Within PBE, Li2MgGe in F-43m is found to have a calculated electronic band gap of 0.00 eV.

tetragonal Mn2PtO6 in P4_2/mnm was studied in r2SCAN, where its enthalpy of formation equals -1.54 eV atom⁻¹.

cubic MgZr3H8 in Pm-3m was studied in r2SCAN, where its enthalpy of formation equals -0.54 eV atom⁻¹.

Within r2SCAN, LaAgOSe in R-3m is found to have an enthalpy of formation of -2.15 eV atom⁻¹.

Sr2LuNbO6 in P21/c was studied in HSE06, where its calculated minimum direct energy gap equals 4.88 eV.

Within PBE, monoclinic Tm2NiSiO6 in P2_1/c (remark: 4f moments left out) is found to have a net spin moment of 0.20 μB/atom.

tetragonal NaLaAu4O8 in I-4 was studied in r2SCAN, where its calculated electronic band gap equals 1.91 eV.

Within PBE, ScHf3Ni2 in Fmm2 is found to have an enthalpy of formation of -0.30 eV atom⁻¹.

Within r2SCAN+rVV10, rhombohedral SrPbF6 (strontium hexafluoroplumbate(IV)) in R-3 is found to have a shear modulus of 26 GPa and an elastic modulus of 68 GPa.

monoclinic RuICl7 in C2 was studied in r2SCAN+rVV10, where its V/N equals 27.3 A^3/atom.

orthorhombic K2PdO2 in Immm was studied in r2SCAN, where its mass density equals 4.47 g/cc, its E_hull (compound itself excluded from the hull) equals -74 meV per atom and its cohesive energy E_c equals 3.48 eV atom⁻¹. When it is measured, the density is 4.436 g/cm³ (X-ray density, X-ray diffraction).

Within r2SCAN, hexagonal Ti5BSb3 in P6_3/mcm is found to have a V/N of 16.8 A^3/atom.

Within r2SCAN, monoclinic LiNiB in P2_1/c is found to have a mass density of 4.04 g/cc, an E_hull (compound itself excluded from the hull) of -67 meV per atom, a cohesive energy E_c of 4.50 eV atom⁻¹ and a total DOS at the Fermi energy of 0.26 per eV per atom.

Within r2SCAN, NaYHf2O6 in Imm2 is found to have a V/N of 12.8 A^3/atom.

tetragonal GdIn4Te5 in I4/m was studied in r2SCAN+rVV10, where its enthalpy of formation equals -0.65 eV atom⁻¹.

Within r2SCAN, Hf2VCo in Fm-3m is found to have a maximum local magnetic moment of 2.31 Bohr magnetons, a μ_0M_s of 0.68 T, an absolute value of the spin polarization at E_F of 26 % and an energy of the lowest non-ferromagnetic order relative to the ferromagnetic state of 12 meV per magnetic atom.

LaIrF6 in R-3m was studied in r2SCAN, where its V/N equals 12.7 A^3/atom.

Within r2SCAN+rVV10, Rb2CuSb in Cmcm is found to have a mass density of 4.20 g/cc, an E_hull (compound itself excluded from the hull) of 37 meV per atom and a cohesive energy E_c of 2.52 eV atom⁻¹.

Within r2SCAN+rVV10, Ag3VSe4 in P-43m is found to have a net spin moment of 0.00 μB/atom.

rhombohedral LiBF4 (lithium borofluoride) in R-3 was studied in r2SCAN+rVV10, where its V/N equals 13.0 A^3/atom. In the lab, LiBF4 (P3121) shows a volume of 12.67 Å³/atom (200 K, diffraction).

Within r2SCAN+U, orthorhombic LiFe2F6 in I2_12_12_1 is found to have a maximum local magnetic moment of 4.02 Bohr magnetons, a μ_0M_s of 0.00 T and an energy of the lowest non-ferromagnetic order relative to the ferromagnetic state of -47 meV per magnetic atom.

Within PBE force theorem, Fe3CrO6 in Pc (transition: Néel) is found to have a force-theorem Weiss temperature of -1664 K, a spin-wave bandwidth (magnetic force theorem) of 235 meV and a magnon velocity from the magnetic force theorem of 55.6 km s⁻¹.

rhombohedral GeIrSe3 in R-3 was studied in vdW-DF3-opt2, where its mass density equals 7.68 g/cc and its E_hull (compound itself excluded from the hull) equals 96 meV per atom.

trigonal BaBeAsH in P3m1 was studied in r2SCAN, where its calculated electronic band gap equals 1.81 eV.

Within PBE, TmNiBe2 in Cmcm is found to have a shear modulus of 34 GPa and an elastic modulus of 91 GPa.

Within PBE, tetragonal HfGeSe in P4/nmm is found to have an enthalpy of formation of -0.93 eV atom⁻¹.

cubic Ti2TcSn in Fm-3m was studied in r2SCAN, where its V/N equals 16.6 A^3/atom.

Within r2SCAN+rVV10, monoclinic Na3Sc3Zr2Se10 in Cm is found to have a net spin moment of 0.00 μB/atom.

cubic Cs3AlF6 (caesium hexafluoroaluminate) in Fm-3m was studied in PBE, where its mass density equals 4.28 g/cc, its E_hull (compound itself excluded from the hull) equals -19 meV per atom and its cohesive energy E_c equals 4.38 eV atom⁻¹.

Within r2SCAN, rhombohedral YFe2Co3 in R3m is found to have a net spin moment of 1.66 μB/atom.

Within r2SCAN, tetragonal CsLaTa2O7 in P4/mmm is found to have a V/N of 15.8 A^3/atom.

monoclinic MnSO4 (manganous sulfate) in Pc was studied in PBE, where its enthalpy of formation equals -1.39 eV atom⁻¹. Measurements on MnSO4 (orthorhombic, Cmcm) find a formation enthalpy of -1.84 eV/atom.